First-principles data

- Fe<sub>5</sub>CoAl<sub>3</sub>Si<sub>3</sub> [Imm2]: MACE-MPA-0 (machine-learned potential) volume 10.8 Å³/atom
- ordered In<sub>0.25</sub>Ga<sub>0.5</sub>Al<sub>0.25</sub>P<sub>0.5</sub>As<sub>0.5</sub> [Cm]: DFT-HSE06 mean nearest-neighbour (NN) distance of indium for a coordination number of 4 2.559 Å, mean nearest-neighbour (NN) distance of gallium for a coordination number of 4 2.434 Å
- Nb3SnS7Se [P3m1]: PET-OMat-S (machine-learned potential) (remark: doubtful: it includes the strain energy of another functional's geometry) E<sub>form</sub> -0.74 eV per atom
- VWAuPt [Pmmm]: DFT-HSE06 E<sub>form</sub> 0.01 eV per atom
- Ag<sub>2</sub>PtF<sub>6</sub> [R-3], +0.75% shear strain between [1-100] and [0001]: r2SCAN+SOC computed bandgap 2.66 eV
- AlLaAg<sub>2</sub> [R-3m]: PET-OMAD-S (machine-learned potential) E<sub>form</sub> -0.27 eV per atom
- VMo<sub>3</sub> [Fm-3m]: PET-OMAD-S (machine-learned potential) (remark: without LO-TO splitting) highest phonon wavenumber at q = 0 (without LO–TO splitting) 258 1/cm
- Ca<sub>2</sub>PtAuN [P4/mmm], on the lattice of Ca2NiAuN: BLYP average DOS within approximately ±0.2 eV of the Fermi level 0.335 states/eV per atom
- ordered In<sub>0.75</sub>Ga<sub>0.25</sub>As [Pmm2]: DFT-PBEsol E<sub>form</sub> -0.21 eV per atom
- Ta<sub>4</sub>Cr<sub>3</sub> [P6/mmm], +3.6% uniaxial strain along [0001], other dimensions held: PET-OMat-S (machine-learned potential) E(ε) − E(0) 21.44 meV per atom, uniaxial normal stress (compression negative) 11.31 GPa
- GaAl3As2PSb [Pm]: BEEF-vdW volume 24.7 Å³/atom
- wurtzite AlAs [P63mc], +1.2% uniaxial strain along [0001]: PET-MAD-S 1.6 (machine-learned potential) volume 23.1 Å³/atom; vs expt.: unstrained AlAs (F-43m): volume = 22.67 Å³/atom (diffraction)
- YSc<sub>2</sub>InN [P4/mmm]: HISS computed bandgap 0.00 eV
- Cu2ZnCl4 [I-42m]: MACE-MPA-0+D3(BJ) (machine-learned potential) E<sub>form</sub> -0.83 eV per atom
- Ca<sub>2</sub>NI [P6<sub>3</sub>/mmc], +2% biaxial strain in the (10-10) plane: r2SCAN+D3(BJ)-ATM volume 23.1 Å³/atom
- SrGeF [R-3m]: SevenNet-0+D3(BJ) (machine-learned potential) isotropic shear modulus μ (Hill approximation) 17.49 GPa, modulus of elasticity (Hill average) 46.18 GPa, polycrystalline Poisson's ratio ν (Hill average) 0.321, longitudinal wave speed c<sub>L</sub> in a polycrystal 3.777 km/s, shear sound speed (polycrystalline) 1.941 km/s, Debye temperature (elastic) 233.2 K
- NaRhTe<sub>2</sub> [R3m]: DFT-PBEsol volume 25.2 Å³/atom
- Mg<sub>2</sub>HfPt<sub>3</sub> [P4/mmm]: MACE-MPA-0 (machine-learned potential) (remark: without LO-TO splitting) highest phonon wavenumber at q = 0 (without LO–TO splitting) 350 1/cm
- ordered SrS<sub>0.5</sub>Se<sub>0.5</sub> [P4/mmm], -2.25% biaxial strain in the (110) plane, other dimensions held: RS-DDH computed bandgap 3.48 eV
- C38-type manganese aluminum germanide, -2% biaxial strain in the (110) plane: HSE12 (remark: doubtful) volume 16.4 Å³/atom; vs expt.: unstrained MnAlGe (P4/nmm): volume = 15.15 Å³/atom (diffraction)
- ordered In<sub>0.4</sub>Al<sub>0.6</sub>Sb [I-4m2]: DFT-PBEsol B<sub>0</sub> 49 GPa
- MoN (molybdenum mononitride) [P6<sub>3</sub>/mmc], +2.4% biaxial strain in the (10-10) plane, other dimensions held: DFT-HSE06 average DOS within approximately ±0.2 eV of the Fermi level 0.295 states/eV per atom, E(ε) − E(0) 32.92 meV per atom, average in-plane normal stress (+ tensile, − compressive) 21.20 GPa
- ordered Mg<sub>0.5</sub>Cd<sub>0.5</sub>Se<sub>0.25</sub>S<sub>0.75</sub> [P1]: DD-r2SCANH computed E<sub>g</sub> (direct) 3.399 eV
- HfZnIn [P6<sub>3</sub>/mmc]: r2SCAN-L (remark: doubtful: it includes the strain energy of another functional's geometry) E<sub>form</sub> -0.14 eV per atom
- Au [Im-3m]: DFT-PBEsol average DOS within approximately ±0.2 eV of the Fermi level 0.278 states/eV per atom, average electron speed at the Fermi level 14.07 10⁵ m/s, direction-averaged Drude plasma frequency 9.229 eV, ρ<sub>0λ</sub> averaged over transport directions 8.161 10⁻¹⁶ Ω m²; vs expt.: Au (Fm-3m): plasma energy = 9.03 eV (Drude fit by eye to infrared optical constants)
- SrCa<sub>2</sub>In<sub>3</sub>Bi<sub>6</sub> [C2/m]: vdW-DF-cx computed bandgap 0.00 eV
- Cd<sub>4</sub>Hg<sub>2</sub>S<sub>3</sub>TeSe<sub>2</sub> [Cm]: GW (G0W0@r2SCAN) computed E<sub>g</sub> (direct) 0.715 eV
- HfTiN2O [I4mm]: DFT-PBEsol B<sub>0</sub> 170 GPa
- PbHg<sub>2</sub>ZnTe<sub>4</sub> [P3m1]: DFT-HSE06 effective mass of electrons 0.11 m_e
- Al2InP3 [P6322]: vdW-DF3-opt2 volume 18.0 Å³/atom
- YAgSe<sub>2</sub> [P3m1]: r2SCANh computed E<sub>g</sub> (direct) 2.780 eV
- Sr<sub>2</sub>AlNbO<sub>6</sub> (strontium aluminum niobate) [Fm-3m], +2% biaxial strain in the (111) plane: DFT-PBEsol E(ε) − E(0) 10.32 meV per atom, average in-plane normal stress (+ tensile, − compressive) 7.157 GPa